compound, symmetry, case, experimental value, theory, result
Ga₄ThY, P6/mmm, -, -, DFT-r2SCAN, V/N 21.5 Å³/atom
TlMnF3, Pm-3m, -, "ordered moment = 4.9 μB (cubic perovskite, for Mn, 4.2 K, neutron diffraction)", DFT-r2SCAN, maximum magnetic moment on an individual atom 4.22 Bohr magnetons; magnetization 0.00 T; energy gain of the FM state over the most stable alternative spin configuration -41 meV per magnetic atom
B₂DyNa₃O₆, P2₁2₁2₁, -, -, "r²SCAN, quasi-harmonic to first order", average linear CTE at room temperature (r2SCAN) 9.4 ppm/°C; r2SCAN Grüneisen parameter γ at room temperature 0.75; (∂P/∂T)_V at room temperature (r2SCAN) 1.79 MPa/K; linear thermal expansion coefficient along the a axis at room temperature (r2SCAN) 25.9 ppm/°C; axial thermal expansivity along b at room temperature from r²SCAN 27.1 ppm/°C; thermal expansion coefficient along the c axis at room temperature calculated with r2SCAN -24.7 ppm/°C
Na2HgSiS4, I-4, -, -, DFT-r2SCAN, magnetic moment per atom 0.00 Bohr magnetons per atom
GaIr₃SiY, C2/m, -, -, DFT-PBEsol, mass per unit volume 12.95 g/cm^3; electronic density of states at the Fermi level N(EF) 0.43 per eV per atom
KMgBr3, P63/mmc, -, -, r²SCAN+rVV10, V/N 29.7 Å³/atom
brucite magnesium dihydroxide, P3̄m1, -, -, the Bethe-Salpeter equation (on r²SCAN's bands), "total oscillator strength f_tot of the first bright exciton 5.47 per nm³; ΔEST 195.7 meV; oscillator strength f of the lowest-energy bright exciton, maximized over light polarization 8.2 per nm³; BSE-calculated electron–hole binding energy of the lowest-lying spin-singlet exciton 0.906 eV; splitting between the lowest singlet and the lowest bright exciton 0.000 meV"
GaGe₂Ho₂, P4/mbm, -, -, "a learned potential, at 300 K with vibrations, on a structure that the potential relaxed and DFT didn't", V(300 K) from an ML potential including phonons 21.19 Å³/atom
AgBaH₃, Pm3̄m, -, -, DFT-r2SCAN, V/N 13.8 Å³/atom
AgCeCl₆Cs₂, Fm3̄m, -, -, r²SCAN+rVV10, mass per unit volume 3.80 g/cm^3; ΔE vs. competing phases 11 meV atom⁻¹; cohesive energy Ec 3.90 eV/atom
LuMnCoB2, I-4m2, -, -, DFT-r2SCAN, mass per unit volume 9.25 g/cm^3; cohesive energy Ec 5.40 eV/atom; electronic density of states at the Fermi level N(EF) 0.40 per eV per atom
Li5CuSn2, I-42d, -, -, DFT-r2SCAN, E_f -0.37 eV/atom
Al₂Pt₂Th, I4/mmm, -, -, DFT-PBE, mass per unit volume 11.51 g/cm^3; ΔE vs. competing phases -17 meV atom⁻¹; cohesive energy Ec 5.94 eV/atom; electronic density of states at the Fermi level N(EF) 0.68 per eV per atom
AcCsGeSe₄, P2₁, -, -, "r²SCAN, at 0 K, by one route", Psp 6.3 μC/cm2
Ge₂TaTi₂, Pmc2₁, -, -, DFT-r2SCAN, V/N 16.1 Å³/atom
P₄O₉ (tetraphosphorus nonaoxide), Pm, gap: G0W0, -, G₀W₀@r²SCAN, calculated minimum direct G0W0 band gap without excitonic effects 6.90 eV
ordered K₁.₅Na₀.₅AuP, Pm, -, -, DFT-HSE06, calculated Eg (direct) 1.42 eV
BaNb₂Se₆W, P6̄, "gap: own, wavelength: 589, thickness: 500", -, "r²SCAN with independent particles and r²SCAN's gap, at long wavelengths", long-wavelength refractive index (IPA) 3.31; long-wavelength birefringence in the independent-particle approximation 0.692
alpha-strontium metatantalate, -, -, volume = 13.12 Å³/atom (diffraction), DFT-r2SCAN, V/N 13.2 Å³/atom
Na₃NbS₄, I4̄3m, -, -, r²SCAN+D3, calculated band-gap energy 2.08 eV
GaGeSe, P3̄m1, -, -, r²SCAN+rVV10, E_f -0.44 eV/atom
Au₃Ca₅, I4/mcm, -, -, DFT-r2SCAN, width of the spectral range with hyperbolic behavior 0.00 eV; C* 3; L* value 88; colour coordinate a* -2; CIE 1976 colour parameter b* 2; minimum plasma frequency over polarization directions 2.90 eV
B₃Pt₄, P3̄m1, -, -, DFT-r2SCAN, mass per unit volume 16.13 g/cm^3; cohesive energy Ec 5.98 eV/atom; electronic density of states at the Fermi level N(EF) 0.391 per eV per atom
CaF₆Tl₄, R3̄c, -, -, DFT-r2SCAN, E_f -2.45 eV/atom